Simulation summary

compound  space group  system  method  remark  result  expt.
TiSnS3Se  P3m1  neutral S vacancy (site 2 of 3), 24-atom cell  DFT-LDA  doubtful: the moment doesn't fit the electron count, so bands are partly filled on this k-mesh  net spin magnetization integrated over the cell 1.126 Bohr magnetons; maximum site-projected spin moment 0.279 Bohr magnetons  -
MgInPO5  P2_1/c  -  MACE-MPA-0 (machine-learned potential)  -  polycrystalline shear modulus in the Voigt-Reuss-Hill approximation 22.01 GPa; E_Hill 58.75 GPa; highest Gamma-point phonon wavenumber of the calculated cell 1039 cm⁻¹; ν (Hill average) 0.335; longitudinal sound speed in the polycrystalline material 4.769 km s⁻¹; vt (polycrystal) 2.378 km s⁻¹  -
WMoGe2Si2  -  (100) film, about 8 Å thick (on the ordered crystal's own axes)  DFT (PBEsol)  -  electron work function 4.51 eV  -
phenacite-type Ge3N4  -  (0001) slab, t_film = 7.8 Å  PBE+D3  doubtful: it includes the strain energy of another functional's geometry  γ_surf 2.13 J/m2  -
Sr2PbAl3Ge3H3  R3  -  PET-MAD-S 1.6 (machine-learned potential)  -  cell volume per atom 19.7 Å^3/atom  -
FeB-type TiSi  Pnma  (010) surface, 7.3 Å film  DFT-LDA  -  electron work function 3.97 eV  -
hexagonal diamond Si  -  neutral Li_i center, vs. pure elements, 48 atoms/cell  DFT (PBEsol)  -  E_f 0.15 eV  -
ordered In0.25Ga0.375Al0.375N  Pm  -  DFT (PBEsol)  -  E_f -0.75 eV per atom  -
MnP-type NiSi  Pnma  (001) surface, 8.4 Å film  r2SCAN meta-GGA  doubtful: it includes the strain energy of another functional's geometry  γ_surf 2.04 J/m2  -
HfZr2CN2  Immm  (0 1 0) slab, t_film = 9.2 Å  PET-MAD-S 1.6 (machine-learned potential)  -  γ_surf 1.59 J/m2  -
ordered Ge0.125Si0.875  R3m  neutral H_i center, 32-atom simulation cell  DFT (PBEsol)  doubtful  net spin magnetization integrated over the cell 0.023 Bohr magnetons; maximum site-projected spin moment 0.002 Bohr magnetons  -
TiIrSi2  -  (100) film, about 8 Å thick (on the ordered crystal's own axes), with Pt for the outermost Ir  DFT (PBEsol)  -  average nearest-neighbour interatomic distance 2.468 Å; thickness between the outermost atoms 6.062 Å; nearest-neighbour separation between a substitutional atom and the host film 2.476 Å  -
baddeleyite-type TiO2  P21/c  -  MACE-MPA-0+D3(BJ) (machine-learned potential)  -  cell volume per atom 9.7 Å^3/atom  volume 8.68 Å³/atom (diffraction)
ordered PbGeTe0.5Se1.5  Cm  -  DFT-LDA  -  E_f -0.30 eV per atom  -
B2 SrCd  -  Ca_Sr center, sublattice concentration 1/16  r2SCAN meta-GGA  -  energy of substitution 0.02 eV  -
ordered In0.5Al0.5P  P-4m2  neutral V_P center, vs. pure elements, 32 atoms/cell  PET-OMat-S (machine-learned potential)  -  E_f 2.72 eV  -
MoSeTe  P2_1/m  two-dimensional crystal, 2-layer  DFT (PBE)  -  electron work function 4.70 eV  -
FeCoO4  P2/m  two-dimensional crystal, layer count 1  optB88-vdW  -  cleavage energy 0.55 J/m2  -
MgO  P42/mnm  (100) surface, 8.3 Å film  AM05  -  valence band maximum below the vacuum level 5.21 eV  MgO (rock-salt, Fm-3m): ionisation energy 6.7 eV ((100) face)
TaMoCN  P3m1  (11-20) slab, t_film = 5.9 Å  r2SCAN+SOC  -  electron work function 3.79 eV  -
GeSb2S4  R3m  neutral Sb vacancy (site 2 of 2), 28-atom cell  rev-vdW-DF2  -  mean radial shift ⟨Δr⟩ of the defect's first neighbours (negative if inward) 0.073 Å; displacement d_max of the most displaced host atom 0.373 Å  -
KAgSb2S4  C2  -  PBE+D4  -  calculated band gap Eg 0.88 eV  -
ScNbSi2  Pmc2_1  -  r2SCAN meta-GGA  -  N(E) within ~0.2 eV of EF 0.235 states/eV per atom  -
MoSSe  Cm  P_S center (site 4 of 4), sublattice concentration 1/8  PBE+D3(BJ)  -  energy of substitution 1.59 eV  -